Calculated properties

In experiments on Ba2BiTaO6 (R-3), the band gap is 3.2 eV (film, 40 nm, optical absorption). When rhombohedral Ba2BiTaO6 is calculated with HSE06, the calculated band gap is 3.58 eV.

When Pb5ZrTi4O15 (Cmm2) is calculated with HSE06, the calculated band gap is 3.32 eV.

When Sr2VO(PO4)2 (Cc) is calculated with HSE06, the calculated band gap is 3.00 eV.

We ran HSE06 on monoclinic Lu2WO6 (No. 13) and found that its calculated band gap is 4.81 eV.

We ran r²SCANh on CaZrN2 (R-3m) and found that its calculated band gap is 1.41 eV.

When cubic distrontium germanide (No. 225) (NM calculation) is calculated with B3LYP, the calculated band gap is 1.30 eV.

We ran r²SCANh on monoclinic Zn4ThTi5O16 (No. 8) and found that its calculated band gap is 3.39 eV.

When orthorhombic BaLaAlO4 (No. 19) is calculated with HSE06, the calculated band gap is 6.11 eV.

Experiment gives Na2Nb4O11 (C2/c) a band gap of 3.6 eV (powder). We ran HSE06 on Na2Nb4O11 (Cc) and found that its calculated band gap is 4.27 eV.

When orthorhombic K2Mg3SiP4 (No. 68) (NM calculation) is calculated with HSE06, the calculated band gap is 2.39 eV.

We ran r2SCAN on monoclinic ordered Hf1.5Zr0.5N (No. 6) and found that its calculated band gap is 0.00 eV.

When Na24Er7BiBr48 (P-1) is calculated with HSE06 (remark: 4f levels left out), the calculated band gap is 4.68 eV.